First-principles data

| formula | symmetry | system | method | remark | ω_max(Γ) [cm-1] | experiment |
|---|---|---|---|---|---|---|
| Mo2SSe2Te | P3m1 | - | MACE-MPA-0+D3(BJ) (machine-learned potential) | without LO-TO splitting | 413 | - |
| rock-salt BaO | Fm-3m | - | GGA-PBEsol | doubtful; without LO-TO splitting | 100 | highest zone-centre phonon 146 cm⁻¹ (infrared TO mode) |
| rock salt ScS | Fm-3m | - | LDA | without LO-TO splitting | 342 | - |
| wurtzite MgO | - | lattice parameters set to ZnO values | SevenNet-l3i5 (machine-learned potential) | without LO-TO splitting | 512 | unstrained MgO (rocksalt, Fm-3m): highest zone-centre phonon 396 cm⁻¹ (single crystal, 300 K, infrared spectroscopic ellipsometry) |
| Na₃Cl₂Br | P-6m2 | +3% biaxial strain parallel to (0001), zero out-of-plane strain | GGA-PBEsol | without LO-TO splitting | 227 | - |
| AlYO₃ | P3m1 | - | GGA-PBE | without LO-TO splitting | 755 | - |
| NbNiGe₂Si₂ | C2 | - | PET-OMat-S (machine-learned potential) | without LO-TO splitting | 341 | - |
| Y3ScP4 | Pm-3m | - | PET-MAD-S 1.6 (machine-learned potential) | without LO-TO splitting | 289 | - |
| Pb₅CdSe₆ | C2/m | - | SevenNet-0 (machine-learned potential) | without LO-TO splitting | 145 | - |
| AlB2-type TaB2 | P6/mmm | - | r²SCAN | without LO-TO splitting | 812 | - |
| ordered GaSe₀.₅S₀.₅ | R3m | - | PBE+D3(BJ) | without LO-TO splitting | 339 | GaSe0.5S0.5 (alloy, layered hexagonal, P63/mmc): highest zone-centre phonon 340 cm⁻¹ (Raman spectroscopy) |
| Na₄PNI₂ | P3m1 | - | PET-MAD-S 1.6 (machine-learned potential) | without LO-TO splitting | 1015 | - |
| BaCd₂PAs | P4mm | - | GGA-PBEsol | without LO-TO splitting | 280 | - |
| TaWMo2As4 | P-6m2 | - | SevenNet-l3i5 (machine-learned potential) | without LO-TO splitting | 264 | - |
| YAlPAs | R3m | - | GGA-PBEsol | without LO-TO splitting | 394 | - |
| ScCoPd | Imma | - | MACE-MPA-0 (machine-learned potential) | without LO-TO splitting | 267 | - |
| PbSnP₂ | P3m1 | - | PBE+D3(BJ) | without LO-TO splitting | 362 | - |
| MgSnN₂ | R3m | lattice parameters set to MgGeN₂ values | PET-MAD-S 1.6 (machine-learned potential) | without LO-TO splitting | 806 | - |
| AgCoO₂ | R-3m | uniaxial strain ∥ [0001]: +0.75% | GGA-PBEsol | without LO-TO splitting | 616 | - |
| SbAl2P3 | P3m1 | - | LDA | without LO-TO splitting | 457 | - |
| W3GeSi5 | Cm | - | SevenNet-l3i5 (machine-learned potential) | without LO-TO splitting | 466 | - |
| Pt2CdZn | P4/mmm | - | PET-OMAD-S (machine-learned potential) | without LO-TO splitting | 210 | - |
| GaAs | P6₃/mmc | - | rev-vdW-DF2 | without LO-TO splitting | 308 | GaAs (F-43m): highest zone-centre phonon 267.5 cm⁻¹ (zone-centre TO phonon) |
| InAl₅P₆ | Cm | - | PET-OMat-S (machine-learned potential) | without LO-TO splitting | 437 | - |
| NiAg₃ | P4/mmm | uniaxial strain ∥ [110]: -1.5% | MACE-MPA-0 (machine-learned potential) | without LO-TO splitting | 179 | - |
| ordered AlAs₀.₅Sb₀.₅ | P4/mmm | at a pressure of 4 GPa | r²SCAN | without LO-TO splitting | 307 | - |
| LiGeNO | Pca2₁ | - | MACE-MPA-0 (machine-learned potential) | without LO-TO splitting | 756 | - |
| Ge3Sn3N8 | P-6 | - | GGA-PBE | without LO-TO splitting | 818 | - |
| Ca₂BiTaO₆ | P4/mmm | - | SevenNet-0 (machine-learned potential) | without LO-TO splitting | 768 | - |
| rock salt CaS | Fm-3m | +2% strain along the [001] axis, no transverse cell relaxation | GGA-PBE | without LO-TO splitting | 217 | unstrained CaS (Fm-3m): highest zone-centre phonon 229 cm⁻¹ (single crystal, infrared reflection) |
| ordered Si₀.₅Ge₀.₅ | R3m | +2.4% isotropic strain within the (0001) plane | Tersoff (force field) | without LO-TO splitting | 461 | Si0.5Ge0.5 (diamond-type random alloy, Fd-3m): highest zone-centre phonon 490 cm⁻¹ (film, 300 K, Raman scattering) |
| PTaO4 | Cmmm | - | MACE-MPA-0 (machine-learned potential) | without LO-TO splitting | 595 | - |